Computed values

Formula	Space group	System	Method	Remark	Result	measured
HfTi$_3$N$_4$ (hafnium titanium nitride)	C2/m	ε$_{biax}$ = -2.4% in the (100) plane	PBEsol	-	computed VBM–CBM gap 0.00 eV	-
W-Mo compound WMo$_5$	P2/m	-0.5% strain applied along the [100] axis	PBE	-	computed VBM–CBM gap 0.00 eV	-
Ti-Mo-Co-Au compound TiMoCoAu	P4mm	ε$_{biax}$ = +1.6% in the (001) plane	PBE	-	a-axis lattice constant 3.217 angstrom; c lattice constant 5.883 angstrom; volumetric mass density 10.90 g/cm3; average distance from each atom to its closest neighbor 2.638 angstrom; smallest first-neighbour distance of gold 2.738 angstrom; distance from Au to its farthest first-shell neighbor 3.217 angstrom	-
TaNbSSe$_3$	P3m1	ε$_{biax}$ = +1.5% in the (0001) plane	PBE+D3(BJ)	-	a-axis lattice constant 3.445 angstrom; c lattice constant 24.15 angstrom; volumetric mass density 7.263 g/cm3; average distance from each atom to its closest neighbor 2.561 angstrom; smallest first-neighbour distance of sulfur 2.481 angstrom; distance from S to its farthest first-shell neighbor 2.484 angstrom	-
sodium thioarsenate (Na$_3$AsS$_4$)	P-43m	-	WC	doubtful	directional harmonic mean hole mass ⟨1/m$_h$*⟩⁻¹ 4.356 mₑ	-
2H-CuAlO2	P63/mmc	-2.4% biaxial strain in the (0001) plane	rigid-ion Morse (force field)	without LO-TO splitting	highest phonon wavenumber at q = 0 (without LO–TO splitting) 1002 cm-1	unstrained CuAlO2 (delafossite, R-3m): highest zone-centre phonon = 767 cm⁻¹ (powder, Raman spectroscopy)
Ag$_2$LiScCl$_6$ (silver lithium scandium chloride)	Fm-3m	fixed Na$_2$LiScCl$_6$ cell	r2SCAN	-	average distance from each atom to its closest neighbor 2.673 angstrom; ⟨d$_{NN}$⟩ (Ag site, 12-fold coordination) 3.493 angstrom	-
B2 CoFe	-	-	LDA (VWN)	-	magnetic moment 2.19 μ_B/atom	saturation moment per atom = 2.42 μB (magnetization)
SnGe$_2$Si$_5$	P3m1	ε$_{biax}$ = -1.6% in the (0001) plane	PBEsol	-	cell volume per atom 21.7 Å³ per atom	-
As$_2$Sb$_2$SeS$_3$Te$_2$	-	isolated sheet	PET-OMat-S (machine-learned potential)	without LO-TO splitting	highest phonon wavenumber at q = 0 (without LO–TO splitting) 311 cm-1	-
copper antimony diselenide (CuSbSe$_2$)	Immm	-	rev-vdW-DF2	doubtful: it includes the strain energy of another functional's geometry	ΔH$_f$ 0.05 eV per atom	CuSbSe2 (Pnma): formation enthalpy = -98.49 kJ/mol, or -0.2552 eV/atom (powder, 298 K, EMF)
MgO	Fm-3m	-	PBE+D3	-	directional harmonic mean hole mass ⟨1/m$_h$*⟩⁻¹ 0.880 mₑ	-
Y$_2$LuMn$_3$O$_9$ (yttrium lutetium manganese oxide)	P6$_3$cm	-	PBE+U	-	ΔH$_f$ -3.08 eV per atom	-
pyrochlore Lu2Ti2O7	Fd-3m	-	HSE06	-	computed VBM–CBM gap 4.25 eV	-
GeSi$_2$N$_4$	I-42d	-	PBE	doubtful	ΔH$_f$ -0.59 eV per atom	-
Na$_2$TaNbO$_6$ (sodium tantalum niobium oxide)	P4/mmm	shear strain of +1.12% between the [001] and [100] directions	PBE	doubtful	CBM effective mass 0.40 mₑ	-